Computed values

GGA-PBEsol run on NaCl-type CsI, (001) facet, 7.6 Å film finished: ionization energy = 5.48 eV; vs measured: CsI (Pm-3m): ionisation energy 6.45 eV (photoelectric threshold)
optB88-vdW run on hexagonal WS2 in P63/mmc, No. 194, 2D slab, 2 layers finished: ionization energy = 5.54 eV; vs measured: WS2 (R3m): ionisation energy 5.74 eV (film, 1 layer)
HSE run on monoclinic Zn2CdHg3Te6 in Cm, No. 8, (010) facet, 20.1 Å film finished: ionization energy = 5.42 eV
WC run on orthorhombic GaCl2 in Pnna, No. 52, (001) facet, 9.5 Å film finished: ionization energy = 6.76 eV
GGA-PBE run on trigonal CdZnSe2 in P3m1, No. 156, (11-20) facet, 6.3 Å film finished: ionization energy = 5.86 eV
r²SCAN run on tetragonal CeNi2GaAs in I4mm, No. 107, (100) facet, 4.1 Å film finished: ionization energy = 4.02 eV
vdW-DF run on CdTe, (110) facet, 9.1 Å film finished: ionization energy = 5.28 eV; vs measured: ionisation energy 5.78 eV ((110) face, photothreshold)
optB86b-vdW run on Si2CGe in P3m1, (11-20) surface, 7.1 Å film finished: ionization energy = 4.87 eV
PBE+D3(BJ) run on rhombohedral SiC3 in R3m, No. 160, (11-20) facet, 4.2 Å film finished: ionization energy = 4.46 eV
GGA-PBEsol run on trigonal InGa2P2Sb in P3m1, No. 156, (11-20) facet, 8.1 Å film finished: ionization energy = 4.87 eV
PBEsol+D3 run on trigonal Mg3P2 in P-3m1, No. 164, (11-20) facet, 6.2 Å film finished: ionization energy = 4.52 eV
LAK run on cubic CoSbS in P213, No. 198, (001) facet, 5.8 Å film finished: ionization energy = 4.44 eV
GGA-PBEsol run on Cd4HgS5 in R3m, (11-20) surface, 4.1 Å film finished: ionization energy = 5.84 eV
DFT-LDA run on Cu2SnS3 in Cc, (010) surface, 17.1 Å film finished: ionization energy = 5.11 eV; vs measured: Cu2SnS3 (Cc): ionisation energy 5.18 eV (powder, photoemission yield spectroscopy)
GGA-PBEsol run on layered perovskite KLaTiO4, (100) facet, 3.8 Å film finished: ionization energy = 5.35 eV
PBE+D3(BJ) run on CdHgZnS3 in Imm2, (010) surface, 5.9 Å film finished: ionization energy = 5.60 eV